First-principles data

We ran MACE-MPA-0 (machine-learned potential) on ordered Si2.5Ge1.5C (space group #160) (at 2 GPa) (remark: without LO-TO splitting) and found that its maximum zone-center phonon frequency (no LO-TO splitting) is 686 cm-1.
We ran DFT-r2SCAN on ordered ZnSe0.5Te0.5 (space group #122) (remark: without LO-TO splitting) and found that its maximum zone-center phonon frequency (no LO-TO splitting) is 209 cm-1.
We ran PET-OMat-S+D3(BJ) (machine-learned potential) on TeBr3 (space group #8) (at 1 GPa) (remark: without LO-TO splitting) and found that its maximum zone-center phonon frequency (no LO-TO splitting) is 224 cm-1.
When CdAl4P4Se (space group #160) is calculated with PET-OMAD-S (machine-learned potential) (remark: without LO-TO splitting), the maximum zone-center phonon frequency (no LO-TO splitting) is 446 cm-1.
We ran r²SCAN+rVV10 on TlHgFCl2 (space group P21/m) (remark: without LO-TO splitting) and found that its maximum zone-center phonon frequency (no LO-TO splitting) is 300 cm-1.
We ran DFT-r2SCAN on Mg3Zn4Se7 (space group #146) (remark: without LO-TO splitting) and found that its maximum zone-center phonon frequency (no LO-TO splitting) is 299 cm-1.
Experiment gives unstrained MgLa2SnO6 (P21/c) a highest zone-centre phonon of 668.6 cm⁻¹ (powder, Raman). We ran HISS on MgLa2SnO6 (space group #148) (+0.8% uniaxial strain along [0001]) (remark: without LO-TO splitting) and found that its maximum zone-center phonon frequency (no LO-TO splitting) is 720 cm-1.
When TiFeCoSi (space group #216) (+1.5% biaxial strain in the (001) plane, other dimensions held) is calculated with DFT-r2SCAN (remark: without LO-TO splitting), the maximum zone-center phonon frequency (no LO-TO splitting) is 329 cm-1.
We ran DFT (LDA) on barium zinc oxysulfide (BaZnOS) (space group #156) (remark: without LO-TO splitting) and found that its maximum zone-center phonon frequency (no LO-TO splitting) is 549 cm-1.
We ran DFT-r2SCAN on BaHOCl (space group #186) (on the lattice of BaHOBr) (remark: without LO-TO splitting) and found that its maximum zone-center phonon frequency (no LO-TO splitting) is 3755 cm-1.
We ran rev-vdW-DF2 on HfTe (space group I41md) (remark: without LO-TO splitting) and found that its maximum zone-center phonon frequency (no LO-TO splitting) is 176 cm-1.
We ran DFT-PBEsol on CdHe2TiF6 (space group #225) (remark: without LO-TO splitting) and found that its maximum zone-center phonon frequency (no LO-TO splitting) is 653 cm-1.
We ran DFT-PBEsol on Cs2Ge2BrCl5 (space group #8) (remark: without LO-TO splitting) and found that its maximum zone-center phonon frequency (no LO-TO splitting) is 302 cm-1.
When In4S2Te3Se (space group #1) (-1% biaxial strain in the (010) plane) is calculated with DFT-PBEsol (remark: without LO-TO splitting), the maximum zone-center phonon frequency (no LO-TO splitting) is 324 cm-1.
When Cs2HfBr2I4 (space group C2/m) is calculated with DFT-PBEsol (remark: without LO-TO splitting), the maximum zone-center phonon frequency (no LO-TO splitting) is 199 cm-1.
We ran MACE-MPA-0+D3(BJ) (machine-learned potential) on NaIrS2 (space group R-3m) (remark: without LO-TO splitting) and found that its maximum zone-center phonon frequency (no LO-TO splitting) is 324 cm-1.
When RaGaO6I (space group #149) is calculated with DFT-PBEsol (remark: without LO-TO splitting), the maximum zone-center phonon frequency (no LO-TO splitting) is 681 cm-1.
When lithium orthoniobate (Li3NbO4) (space group #139) (+1.5% biaxial strain in the (110) plane) is calculated with r²SCAN+D3(BJ)-ATM (remark: without LO-TO splitting), the maximum zone-center phonon frequency (no LO-TO splitting) is 695 cm-1.
When LuScV2O8 (space group #119) is calculated with DFT-HSE06 (remark: without LO-TO splitting), the maximum zone-center phonon frequency (no LO-TO splitting) is 964 cm-1.
When Ba2MnZn2P2O2 (space group #139) is calculated with DFT-r2SCAN (remark: without LO-TO splitting), the maximum zone-center phonon frequency (no LO-TO splitting) is 422 cm-1.
When CaPdGe (space group #194) is calculated with MACE-MPA-0 (machine-learned potential) (remark: without LO-TO splitting), the maximum zone-center phonon frequency (no LO-TO splitting) is 185 cm-1.
When Mg4LaZn (space group #123) is calculated with AM05 (remark: without LO-TO splitting), the maximum zone-center phonon frequency (no LO-TO splitting) is 259 cm-1.
When TiSiC2 (space group #156) is calculated with N12 (remark: without LO-TO splitting), the maximum zone-center phonon frequency (no LO-TO splitting) is 736 cm-1.
When Ti4InGeC2 (space group P-6m2) is calculated with DFT-PBEsol (remark: without LO-TO splitting), the maximum zone-center phonon frequency (no LO-TO splitting) is 649 cm-1.